Computed values

Be4PoTe3 (R3m), temperature: 300; Boltzmann equation in PET-MAD, on a structure that the potential relaxed and DFT didn't; mean LTC at 300 K (phonon Boltzmann equation, machine-learned force field) 36.29 W/(m·K); lattice thermal conductivity (LTC) along the highest-LTC direction, MLFF-based BTE, 300 K 43.60 W/(m·K); lowest directional lattice thermal conductivity at 300 K from the Boltzmann transport equation with a machine-learning interatomic potential 21.68 W/(m·K); anisotropy factor κ_lat(max)/κ_lat(min) at T = 300 K from the BTE with MLIP force constants 2.01; κ_L,avg (300 K, isotopically pure, BTE, MLIP) 46.94 W/(m·K); mean relative phonon linewidth at 300 K (BTE, machine-learning potential) 0.38 %
Zn₂IBr₅ (C2); r2SCANh; theoretical smallest direct gap 3.18 eV; theoretical E_g (with SOC) 2.93 eV; density 3.90 g/cm^3; decomposition energy (negative if stable) 13 meV/atom
Ge₆Sb₃As (Pm); HSE06+D3; cell volume per atom 25.4 Å³/atom
K3NaMg2Si2O8 (Pc); HSE06; theoretical band gap 5.85 eV
Mn₂ZnAl₆Sb₆Te₃ (R3); r2SCAN+rVV10; G-modulus 25 GPa; modulus of elasticity in tension 65 GPa
RbCu₂PSe₄ (P3₁21); r2SCAN; density 4.82 g/cm^3; decomposition energy (negative if stable) 71 meV/atom; cohesive energy E_c 3.20 eV atom⁻¹
Ti5Ga2C3 (R-3m), spin-orbit: if heavy; phonons alone in r2SCAN, at 300 K; ρ_ph(300 K) 18.41 μΩ cm; electronic mean free path ℓ at T = 300 K from r²SCAN, with any spin–orbit coupling correction included 10.2 nm
Ca₃V₂O₈ (C2/c); r2SCAN+U; compression modulus 87 GPa [experiment: Ca3V2O8 (trigonal whitlockite-related, R3c): bulk modulus 69 GPa (296 K, high-pressure synchrotron powder XRD)]